First-principles data

1. corundum-type chromium sesquioxide: RPBE maximum local spin moment 2.458 Bohr magnetons [experimental value: ordered moment 2.48 μB (for Cr, spherical neutron polarimetry)]
2. Sr2Mn2O5 in Pbam, spins ferromagnetic: PBE0 maximum local spin moment 3.670 Bohr magnetons [experimental value: Sr2Mn2O5 (Pbam): ordered moment 3.44 μB (for Mn, at 20 K, by neutron diffraction, on a powder)]
3. MnSe in R-3m: DFT (r2SCAN) maximum local spin moment 4.302 Bohr magnetons
4. chromium(III) tantalate in I41md, no. 109, spins antiparallel between neighbouring (001) planes: DFT (PBE) maximum local spin moment 2.922 Bohr magnetons
5. Ag4MnNi3O8 in R-3m: PBE+U maximum local spin moment 3.300 Bohr magnetons
6. α-manganese monotelluride, -4.5% [0001] uniaxial strain, lateral dimensions fixed: DFT (r2SCAN) maximum local spin moment 4.188 Bohr magnetons [experimental value: unstrained MnTe (NiAs type, P63/mmc): ordered moment 5 μB (for Mn)]
7. Co2LaNaF8 in I422, no. 97: DFT (r2SCAN) maximum local spin moment 2.750 Bohr magnetons
8. Hf2EuNaF11 in I4/m, no. 87: PBE+U maximum local spin moment 6.740 Bohr magnetons
9. La4Fe3O10 in I4/mmm: DFT (PBEsol) (remark: doubtful) maximum local spin moment 2.644 Bohr magnetons
10. VTi2NbO8 in Cm, no. 8: DFT (PBEsol) maximum local spin moment 1.519 Bohr magnetons
11. Ru3HgC in Pm-3m: DFT (PBE) maximum local spin moment 0.238 Bohr magnetons
12. Mn2Ti4Ba3O15 in C2/m, no. 12: PBE+U maximum local spin moment 3.310 Bohr magnetons
13. ilmenite TiFeO3 in R-3, +2% uniaxial strain along [0001]: PBE+U maximum local spin moment 3.589 Bohr magnetons [experimental value: unstrained TiFeO3 (R-3): ordered moment 4 μB (for Fe, approximate, neutron diffraction)]
14. Mn2HfTiO6 in R3: LAK maximum local spin moment 4.392 Bohr magnetons
15. IrZrSr3O7 in I4mm, no. 107: hybrid DFT (HSE06) maximum local spin moment 0.494 Bohr magnetons
16. CrTiSr2O6 in P4/mmm, no. 123: DFT (PBEsol) (remark: doubtful) maximum local spin moment 1.790 Bohr magnetons